Computed values

HfZr4N5 in C2/m, C substituting for N (site 1 of 3), 1 in 15 | PBE | electronic DOS in a window of about ±0.4 eV centered on the Fermi energy: 0.309 states/eV per atom
Au7 Fe1 in I4/mmm, Cu_Fe defect, site fraction 1/4 | WC | electronic DOS in a window of about ±0.4 eV centered on the Fermi energy: 0.574 states/eV per atom | spin polarization near the Fermi level: -19.80 % | net spin magnetization integrated over the cell: 3.156 μ_B | largest on-site spin moment: 3.229 μ_B
zeta-Nb4C3, N_C defect (site 2 of 2), site fraction 1/12 | PBEsol | electronic DOS in a window of about ±0.4 eV centered on the Fermi energy: 0.335 states/eV per atom
Co1 Ni2 Si6 in Immm | PBE | electronic DOS in a window of about ±0.4 eV centered on the Fermi energy: 0.169 states/eV per atom
TaMoN in P4/nmm, F substituting for N, 1 in 8 | PBE | electronic DOS in a window of about ±0.4 eV centered on the Fermi energy: 0.341 states/eV per atom
Mg7 V1 in Fm-3m | PBEsol (remark: not the ground state) | electronic DOS in a window of about ±0.4 eV centered on the Fermi energy: 0.674 states/eV per atom | spin polarization near the Fermi level: 1.86 % | largest on-site spin moment: 2.333 μ_B
GePbSi2C3Sn in Pm | LDA | electronic DOS in a window of about ±0.4 eV centered on the Fermi energy: 0.054 states/eV per atom | GeSi3C3Sn–GePb3C3Sn mixing energy (Pmm2 endmembers as reference): 62.51 meV atom⁻¹
Ca3 Cu2 O6 Zn1 in P2/m, neutral Zn_Cu defect, 24-atom supercell | r2SCAN | electronic DOS in a window of about ±0.4 eV centered on the Fermi energy: 0.130 states/eV per atom
Ni in I4/mmm, at a (001) biaxial strain of +1.5% | PBE | electronic DOS in a window of about ±0.4 eV centered on the Fermi energy: 1.579 states/eV per atom | spin polarization near the Fermi level: -67.04 % | largest on-site spin moment: 0.628 μ_B [measured: unstrained Ni (Fm-3m): ordered moment 0.62 μB (for Ni, neutron scattering)]
Ge10 Si1 Sn1 in Pm, neutral Ge_i defect, 24-atom supercell | LDA | electronic DOS in a window of about ±0.4 eV centered on the Fermi energy: 0.194 states/eV per atom
Ir1 Pt1 Si2 in P2_1/m, neutral Pt_Ir defect, 32-atom supercell | LAK | electronic DOS in a window of about ±0.4 eV centered on the Fermi energy: 0.141 states/eV per atom
C38-type MnAlGe, Si_Ge defect, 12.5% Si doping | PBEsol | electronic DOS in a window of about ±0.4 eV centered on the Fermi energy: 0.568 states/eV per atom | spin polarization near the Fermi level: -37.89 % | net spin magnetization integrated over the cell: 14.29 μ_B | largest on-site spin moment: 1.816 μ_B
Ge1 Si1 W1 in I4mm, Bi_Ge defect, site fraction 1/9 | PBE | electronic DOS in a window of about ±0.4 eV centered on the Fermi energy: 0.214 states/eV per atom
C1 Hf1 N2 Nb2 in P-3m1 | PBE | electronic DOS in a window of about ±0.4 eV centered on the Fermi energy: 0.358 states/eV per atom
ZrTi2N3 in Immm, Mn substituting for Ti, 10% Mn | r2SCAN | electronic DOS in a window of about ±0.4 eV centered on the Fermi energy: 0.373 states/eV per atom | spin polarization near the Fermi level: -4.59 % | net spin magnetization integrated over the cell: 4.518 μ_B | largest on-site spin moment: 4.132 μ_B
In1 Ni1 Th1 in P31m, Al_In defect, site fraction 1/9 | PBEsol | electronic DOS in a window of about ±0.4 eV centered on the Fermi energy: 0.628 states/eV per atom
S4 Ta1 Zr1 in P2/m | vdW-DF-cx | electronic DOS in a window of about ±0.4 eV centered on the Fermi energy: 0.352 states/eV per atom
Al5 Co2 in P6_3/mmc | LDA (remark: doubtful: the average over energy may be far from the value at the Fermi level itself, and can even change the other way) | electronic DOS in a window of about ±0.4 eV centered on the Fermi energy: 0.281 states/eV per atom
Al5 W1 in P6_322 | r2SCAN+rVV10 | electronic DOS in a window of about ±0.4 eV centered on the Fermi energy: 0.175 states/eV per atom
Ba1 Ga2 H2 in P-3m1 | PBEsol | electronic DOS in a window of about ±0.4 eV centered on the Fermi energy: 0.069 states/eV per atom
MoAlB MAB phase in Cmcm | rSCAN | electronic DOS in a window of about ±0.4 eV centered on the Fermi energy: 0.213 states/eV per atom
ordered Hf0.5Zr0.5N in P-6m2, Na_Hf defect, 25% Na doping | PBE (remark: doubtful: the average over energy may be far from the value at the Fermi level itself, and can even change the other way) | electronic DOS in a window of about ±0.4 eV centered on the Fermi energy: 0.301 states/eV per atom
Nb1 S3 Se1 Ta1 in P3m1, neutral V_Nb defect, 24-atom supercell | LDA | electronic DOS in a window of about ±0.4 eV centered on the Fermi energy: 0.616 states/eV per atom
NaCl-type SnAs | PBE+D3(BJ) | electronic DOS in a window of about ±0.4 eV centered on the Fermi energy: 0.356 states/eV per atom